Crystal  Symmetry  Case  Functional  Volume [Å³/atom]  experiment
Sn2Cu3Co3  R-3m, rhombohedral  -  PET-OMat-S (machine-learned potential)  14  -
beta-BiAgSe2  -  +1.5% [0001] uniaxial strain  MACE-MPA-0 (machine-learned potential)  25  unstrained BiAgSe2 (R-3m): volume = 24.77 Å³/atom (diffraction)
TiHf2SiO8  Pm  -  WC  11  -
Co3NiSi8  I4/mmm  +2% biaxial strain in the (001) plane  PET-OMat-S (machine-learned potential)  13  -